monoclinic ClKO3 [P21/m, no. 11] by r2SCAN+rVV10 -> atomic volume 16.3 Å³/atom [experiment: volume = 17.05 Å³/atom (diffraction)]
AgCl6Cs2Rh [Fm-3m, no. 225] by r2SCAN+rVV10 -> atomic volume 25.7 Å³/atom
BiO2Rb [C2/c, no. 15] by r²SCAN -> calculated band gap Eg 2.43 eV
alpha-N3Na, (31-1)-oriented surface by r2SCAN+rVV10 -> E_surf 0.36 J/m2
LaAgTe2 [P-421m] by HSE -> calculated band gap Eg 1.64 eV
LiSnS2 [P-3m1], (01-11) surface by r2SCAN+rVV10 -> E_surf 0.23 J/m2
ThPt2 [I4/mmm] by r2SCAN+rVV10 -> E_f -1.30 eV/atom
AlBa2KTe4 [I-42m, no. 121] by HSE -> calculated Eg (direct) 2.42 eV
F4Pb [I4/mmm, no. 139] by r²SCAN -> E_f -2.03 eV/atom [experiment: formation enthalpy = -222.3 kcal/mol (single crystal, 298 K)]
GdPt2Sn [P63/mmc] by r²SCAN -> atomic volume 20.5 Å³/atom [experiment: volume = 20.15 Å³/atom (diffraction)]
CsPd3Bi2 [R-3m] by r2SCAN+rVV10 -> atomic volume 28.0 Å³/atom
S2ScTl [P3m1, no. 156], (10-12)-oriented surface by r2SCAN+rVV10 -> E_surf 0.46 J/m2
SiC: 4H-SiC with 1 Al and 2 C added, and 2 Si removed, in charge state −1, structure 0d3032 by our DFT code (PBEsol) -> E − E_initial -4.34 eV
As4Se6 [Fd-3m] by r2SCAN+rVV10 -> E_f 0.01 eV/atom [experiment: As2Se3 (phase not stated): formation enthalpy = -102.6 kJ/mol]
lithium-doped ZnTe with a dopant concentration of 10^20.7 cm⁻³, grown at 1000 °C and anion share 0.98 by VASP (PBEsol) (remark: in holes, at the solubility limit) -> log10 of the doping limit in cm⁻³ 20.45
LiInGeO4 [P4122] by r2SCAN+rVV10 -> atomic volume 10.7 Å³/atom